Computed values

BiCa2Cs2Sb (P4/nmm, no. 129) / r2SCAN+rVV10 / theoretical bandgap: 1.85 eV
Ru3LaB2 (21-31) surface (P6/mmm, no. 191) / r2SCAN / E_surf: 2.01 J m⁻²
La8Ta6SiTeO32 (P1), (011) surface / r2SCAN (remark: may be polar) / E_surf: 1.14 J m⁻²
Hf5Ir2Cu3AlSn4 (P1), temperature: 300, doping: 20 / scattering in proportion to the density of states in r2SCAN with spin-orbit coupling / thermoelectric power for 10²⁰ electrons/cm³ at 300 K assuming a relaxation time inversely proportional to the density of states: -84 μV K⁻¹ / p-type Seebeck coefficient S (10²⁰ cm⁻³, 300 K, DOS-proportional scattering): 163 μV K⁻¹
Zr2ZnN3 (R3m, no. 160), neutral N vacancy / r2SCAN with the RPA's correction / RPA-corrected E_f(V_N): 2.18 eV
V2PtZnO8 (101) surface (C2/m, no. 12), on: cation / r2SCAN+U / energy change upon H2O adsorption on a metal or metalloid ion: -2.15 eV / energy change upon NH3 adsorption on a metal or metalloid ion: -3.01 eV / adsorption energy difference (H2O minus NH3) at a metal or metalloid cation site: 0.86 eV
YGe3 (Cmcm) / r2SCAN / net magnetization: 0.00 μB/atom
GdLiK2H6 (100) surface (Fm-3m, no. 225) / r2SCAN+rVV10 / E_surf: 0.36 J m⁻²
AuCs2Si (I-42m, no. 121) / r2SCAN / net magnetization: 0.00 μB/atom
SnMg2Se3 (C2/c, no. 15) / r2SCAN / formation energy from the elements: -1.05 eV/atom
Zn8Mg3TlTe12 (P1, no. 1) / HSEsol / theoretical band gap with SOC: 0.79 eV / ρ: 5.39 g/cc / formation energy ΔEcp relative to the most competing phases: 47 meV/atom
TaPd24Cu2Zn10Al11 (P-3m1), (11-20) surface, slab: large / BEEF-vdW, on RPBE's structures / adsorption energy ΔE_H calculated with the BEEF-vdW functional: -0.35 eV / adsorption energy ΔE_N calculated with the BEEF-vdW functional: -1.30 eV / BEEF-vdW adsorption energy difference (H minus N): 0.95 eV
Sc17TaMo2TcO36 (P1) / r2SCAN / formation energy from the elements: -3.45 eV/atom
YbCl2 (0001) surface (P-3m1, no. 164) / r2SCAN+rVV10 / ionization potential (IP): 3.49 eV
Mn2ZnCdTe4 (P-42m, no. 111) / r2SCAN+rVV10 / bulk elastic modulus: 44 GPa
LuTbBr3 (C2/m, no. 12), compare: mixture / LDA (remark: 4f levels left out) / volume V calculated within the local density approximation (LDA): 26.57 Å³ per atom / E_f (LDA): -1.484 eV/atom
Mo7W2Se5S61 (001) surface (P1, no. 1), against: water / HSE06, as a correction to r2SCAN+rVV10 / ionization energy (HSE06): 6.17 eV / EA (HSE06): 3.80 eV
TlPdTb (30-32) surface (P-62m, no. 189) / r2SCAN / E_surf: 1.06 J m⁻²
PdCdLa2O6 (P2_1/c, no. 14) / HSE06 / theoretical smallest valence-to-conduction band separation at the same k-point: 2.95 eV / theoretical band gap with SOC: 2.91 eV
AgNaGeF6 (Pnn2, no. 34) / HSE06 / V/N: 16.4 Å³ per atom
In4Ag3O8 (R-3m, no. 166), neutral O vacancy, O-rich / r2SCAN / energy of formation: 0.22 eV
Nb2BaO4 (Pbcm, no. 57), H interstitial / r2SCAN, against HSE06's band edges / formation energy of interstitial H⁺ with the Fermi level at the valence band maximum: 1.66 eV
Al2DyLaO6 (R32, no. 155) / HSE06 (remark: 4f levels left out) / theoretical bandgap: 6.25 eV
Hf2ZrIn2N2 (P63/mmc), no spin / r2SCAN / V/N: 16.6 Å³ per atom
Sn2AuPtLa (100) surface (P2_1/m, no. 11) / r2SCAN / E_surf: 0.96 J m⁻²
Sn2LiN3 (Cmc2_1, no. 36) / r2SCAN / theoretical smallest valence-to-conduction band separation at the same k-point: 1.28 eV
NbMo2ZnN (P4/nmm) / PBEsol / ρ: 9.14 g/cc / formation energy ΔEcp relative to the most competing phases: 109 meV/atom / electronic DOS g(EF): 0.49 per eV per atom
LiCa2Ge3 (Fmmm) / PBEsol / V/N: 21.6 Å³ per atom; vs measured: LiCa2Ge3 (Pnnm): volume = 22.54 Å³/atom (diffraction)
InW4Ta4Se (I4mm, no. 107) / PBEsol / bulk elastic modulus: 163 GPa
AlLaBa2O5 (Pbcm, no. 57) / an estimate of Ce³⁺'s light (r2SCAN+U ΔSCF and a learned potential's force constants, scaled to measurement) / predicted energy of the 5d–4f luminescence of Ce³⁺: 2.63 eV
GaMg13Te7Se7 (R3, no. 146) / HSEsol / V/N: 29.3 Å³ per atom
Ta2Os5GeB2 (P4/mbm) / r2SCAN / bulk elastic modulus: 333 GPa